Crystal & Space group & Theory & Volume per atom [Å³/atom] & experiment \\
\hline
AgCsI3K & P21/m & r²SCAN+rVV10 & 43.6 & - \\
InLi2Te4Tl & I-4 & r²SCAN+rVV10 & 33.2 & - \\
Mn2TiZr & P4/mmm & r²SCAN & 16.9 & - \\
InPd4Sr2Zn3 & P-4m2 & r²SCAN & 20.4 & - \\
La3Ir2Si3 & Cmcm & r²SCAN & 22.4 & - \\
CsF10Pu3 & Cm & r²SCAN & 16.2 & - \\
Al3FeGe2Y3 & P-62m & r²SCAN & 19.5 & - \\
C7H8O2S & P-1 & r²SCAN+rVV10 & 9.3 & volume = 10.32 Å³/atom (293 K, diffraction) \\
IrMo3Zr2 & P63/mmc & r²SCAN & 17.7 & - \\
Tl2CeCu2S4 & C2/m & r²SCAN & 22.9 & - \\
Co2LaMn & Pmmn & r²SCAN & 19.3 & - \\
LiRb3Te6Th2 & C2/m & r²SCAN+rVV10 & 38.4 & - \\
Ag2NbS6V2 & P-1 & r²SCAN & 19.8 & - \\
Fr3H5Pt & P4/mbm & r²SCAN+rVV10 & 23.3 & - \\
Ac4Al3O12V & Im-3m & r²SCAN+U & 11.8 & - \\
Fe2In2O7 & Fd-3m & r²SCAN+U & 10.8 & - \\
GeBr2 & P21/c & r²SCAN+rVV10 & 29.8 & volume = 30.49 Å³/atom (diffraction) \\
Hf2VFeAl2 & Amm2 & r²SCAN & 16.3 & - \\
H5In2Re & I4mm & r²SCAN+rVV10 & 13.4 & - \\
AsMg4Pd3 & R-3m & r²SCAN & 16.6 & - \\
Ba2MgZn5 & P1 & r²SCAN & 25.1 & - \\
BiHgRbSr & F-43m & r²SCAN+rVV10 & 35.4 & - \\
Ba2Ge5Pd3 & Ibam & r²SCAN & 21.3 & - \\
In4IrLa & Pmma & r²SCAN & 23.6 & - \\